1. cubic Ca₂PRh₃ (#213): r²SCAN volume per atom 16.6 A^3/atom
2. tetragonal GaSe₂Tl (#140): r²SCAN volume per atom 26.7 A^3/atom [experimental value: volume = 26.01 Å³/atom (diffraction)]
3. orthorhombic Co₃Ni₁₃ (#38): r2SCAN+rVV10 volume per atom 10.4 A^3/atom
4. trigonal LiSe₄Ta₂ (#164): r2SCAN+rVV10 volume per atom 19.6 A^3/atom